DFT results

Q: What does HSE06 give for monoclinic K2Li2Cd2Se3S (space group C2)?
A: The calculated bandgap energy is 2.5 eV.

Q: What does PBEsol+SOC give for monoclinic Fe2Pt2Ga (space group C2/m)?
A: The calculated bandgap energy is 0.0 eV.

Task: estimate the optPBE-vdW result for rhombohedral Si5C2Ge3 (space group R3m).
Answer: calculated bandgap energy 0.0 eV

Task: estimate the optB86b-vdW result for trigonal MoPt2Au2 (space group P-3m1) (+2% uniaxial deformation along [1-100]).
Answer: calculated bandgap energy 0.0 eV

Q: What does DD-r2SCANH give for delafossite CuInO2 (space group R-3m)?
A: The calculated bandgap energy is 2.2 eV.

Task: estimate the HISS result for KNbO3 (space group Amm2) (+3.38% shear strain between [001] and [100]).
Answer: calculated bandgap energy 4.2 eV

Q: What does HSE06 give for MnGe (space group P6/mmm)?
A: The calculated bandgap energy is 0.0 eV.
When MnGe (P213) is measured, the band gap is 0 eV (a metal, no gap).

Task: estimate the LDA result for tetragonal Ta2Cu (space group I4/mmm).
Answer: calculated bandgap energy 0.0 eV

Task: estimate the PBEsol result for BaCdOSe (space group P63mc) (+1.5% biaxial strain in the (0001) plane).
Answer: calculated bandgap energy 1.5 eV

Q: What does LDA give for monoclinic AgBSe2 (space group Cc) (pressurized to 4 GPa)?
A: The calculated bandgap energy is 0.7 eV.

Q: What does optB88-vdW give for orthorhombic WTiSiN (space group Pmm2)?
A: The calculated bandgap energy is 0.0 eV.

Task: estimate the HSE06 result for hexagonal YAgAl (space group P-6m2).
Answer: calculated bandgap energy 0.0 eV

Q: What does HSE06 give for hexagonal LiIBr2 (space group P6_3/mmc)?
A: The calculated bandgap energy is 1.8 eV.

Task: estimate the r2SCAN result for rhombohedral WMoO6 (space group R3m) (-1% uniaxial deformation along [0001]).
Answer: calculated bandgap energy 2.3 eV

Task: estimate the HSE06 result for orthorhombic BeZn2O3 (space group Imm2).
Answer: calculated bandgap energy 3.6 eV

Task: estimate the HISS result for InSn2 (space group C2/m).
Answer: calculated bandgap energy 0.0 eV

Q: What does HSE06 give for triclinic ZnTlAlSe3Te (space group P1)?
A: The calculated bandgap energy is 1.4 eV.

Q: What does vdW-DF3-opt2 give for 2H-WS2 (space group P63/mmc)?
A: The calculated bandgap energy is 1.0 eV.
In the lab, WS2 (P63/mmc) shows a band gap of 1.35 eV (2H, single crystal, 300 K, indirect, optical absorption).

Task: estimate the HSE06 result for trigonal CsCdGaCl6 (space group P312) (fixed CsPbGaCl6 cell).
Answer: calculated bandgap energy 4.5 eV

Q: What does DSH give for monoclinic Te4Sb3AsI4 (space group Cm)?
A: The calculated bandgap energy is 1.3 eV.

Task: estimate the HSE06 result for tetragonal VTaC2 (space group P4mm).
Answer: calculated bandgap energy 0.0 eV

Q: What does HSE06 give for triclinic MgZnSn2P3Sb (space group P1)?
A: The calculated bandgap energy is 1.2 eV.

Task: estimate the HSE06 result for hexagonal InGaO3 (space group P6_3/mmc) (under biaxial strain of -0.8% in the (11-20) plane).
Answer: calculated bandgap energy 3.3 eV
When unstrained InGaO3 (β-Ga2O3 type, C2/m) is measured, the band gap is 3.3 eV (approximate).

Task: estimate the HSE06 result for monoclinic CsC2O2 (space group C2/m).
Answer: calculated bandgap energy 4.2 eV